DFT results

[HISS] BaMnRhP2 in No. 119, (100) facet, 3.9-Å-thick slab (remark: doubtful: it includes the strain energy of another functional's geometry): specific surface energy = 0.15 J m⁻²
[HSE06] MgLa2Co2 in No. 127, (101) facet, 8.7-Å-thick slab (remark: doubtful: it includes the strain energy of another functional's geometry): specific surface energy = 0.60 J m⁻²
[PBEsol] ZnReF6 in R-3, (11-20) surface, 10.3 Å film: electron affinity χ = 5.17 eV
[LDA] CsNa2SbSe4 in I-42m, neutral Cs vacancy, 32-atom cell, from the pure elements (remark: doubtful: it includes the strain energy of another functional's geometry): E_form = 4.24 eV
[r2SCAN] Ag2TeS2Se in No. 36, (010) facet, 12.6-Å-thick slab: E_vac − E_VBM = 5.63 eV
[LDA] ScCo6Ge4Si2 in No. 191 (remark: doubtful: it includes the strain energy of another functional's geometry): ΔH_f = -0.47 eV/atom
[rVV10] BiSbSeTe2 in No. 166, 2D slab, layer number N = 1: electron band mass = 0.09 mₑ
[PET-MAD-S 1.6 (machine-learned potential)] TiV2Mo in No. 225: bulk modulus K = 154 GPa
[r2SCAN] Tl3SeF in No. 11, (010) facet, 6.3-Å-thick slab: E_vac − E_VBM = 4.51 eV
[r²SCAN+rVV10] AlB2-type TiB2 in P6/mmm, As substituting for Ti, 1 in 8: mean density of states in a window of roughly ±0.4 eV centred on E_F = 0.154 states/eV per atom
[r²SCAN+D4] In4NAs3 in No. 38: mean density of states in a window of roughly ±0.4 eV centred on E_F = 0.148 states/eV per atom
[LDA] FeTaTe3 in P21/m: total magnetic moment per atom = 0.35 Bohr magnetons per atom
[MACE-MPA-0 (machine-learned potential)] HgPbO3 in No. 148: bulk modulus K = 93 GPa
[HSE06] La2ZnCrO6 in No. 148, (11-20) facet, 5.5-Å-thick slab: electron affinity χ = 2.84 eV
[vdW-DF-cx] TaVMo8Si6 in C2, neutral V-on-Si antisite (next to 8 Mo and 2 Si), 32-atom cell: mean density of states in a window of roughly ±0.4 eV centred on E_F = 0.692 states/eV per atom
[HSE06] Ni3InSnSe2 in No. 166: mean density of states in a window of roughly ±0.4 eV centred on E_F = 0.303 states/eV per atom
[GAM] V16ON in Cmmm: average volume per atom = 12.7 Å³/atom
[r2SCAN] LaMnO3 in No. 167: density ρ = 6.711 g/cm³, average nearest-neighbor distance = 2.076 angstrom, cell parameter a = 5.567 angstrom, unit cell dimension c = 13.38 angstrom, average distance from Mn to its 6 nearest neighbors = 1.987 angstrom; vs observed: density 6.785 g/cm³ (trigonal R-3c, polycrystal, XRD Rietveld), a = 5.531, c = 13.363 Å (diffraction)
[HSE06+D3] CdSn2I6 in No. 12, 2D slab, layer number N = 1: average nearest-neighbor distance = 3.076 angstrom, thickness between the outermost atoms = 3.766 angstrom, cell parameter a = 4.431 angstrom, unit cell dimension b = 23.20 angstrom
[HISS] TiV5Cr2 in No. 139: average volume per atom = 12.8 Å³/atom
[PET-OMAD-S (machine-learned potential)] PdAuSn4 in No. 123: ΔH_f = -0.30 eV/atom
[r²SCAN+D3(BJ)] SnZnS2 in No. 8, 2D slab, layer number N = 1: theoretical bandgap = 2.11 eV
[PBEsol] TiW2Mn in No. 129, (100) facet, 4.3-Å-thick slab (remark: doubtful): mean density of states in a window of roughly ±0.2 eV centred on E_F = 1.250 states/eV per atom
[TM] MgFe6P4 in No. 187, As replacing P (As_{P}) (6-fold site), 1 out of 12: mean density of states in a window of roughly ±0.4 eV centred on E_F = 0.951 states/eV per atom
[HSE06] Sc4Mn4PbSi3 in No. 107: average volume per atom = 18.9 Å³/atom
[r2SCAN] Mg3Ru3Ga2B in No. 157, Mn replacing Mg (Mn_{Mg}), 1 out of 9: mean density of states in a window of roughly ±0.4 eV centred on E_F = 0.491 states/eV per atom, DOS spin polarization near E_F = 5.36 %, net spin magnetic moment per cell = 3.98 Bohr magnetons, largest single-site spin moment (m_max) = 3.619 Bohr magnetons
[r2SCAN] CsCl-type CoSi, In replacing Co (In_{Co}), In doping level: 12.5% (remark: doubtful): net spin magnetic moment per cell = 2.898 Bohr magnetons
[HSE06] Li4SeO5 in No. 15, (001) facet, 3.9-Å-thick slab: average nearest-neighbor distance = 1.780 angstrom, distance between the top and bottom atomic planes of the slab = 2.628 angstrom, closest atom–atom distance = 1.689 angstrom
[MS1] TaCr2 in Fd-3m, Pt substituting for Ta, 1 in 8 (remark: doubtful: it includes the strain energy of another functional's geometry): substitution energy = -0.49 eV
[MGGAC] PoHgSe2 in C2/m, sheet, 2 layers: theoretical bandgap = 1.37 eV
[r²SCAN+rVV10] ordered ScTe0.5S0.5 in No. 194, neutral vacancy on the S sublattice (V_{S}), periodic cell with 32 atoms: mean density of states in a window of roughly ±0.4 eV centred on E_F = 0.500 states/eV per atom
[HISS] ThN, (001)-cut slab, thickness ~13 Å, Zr replacing the outermost Th atoms: electron work function = 2.48 eV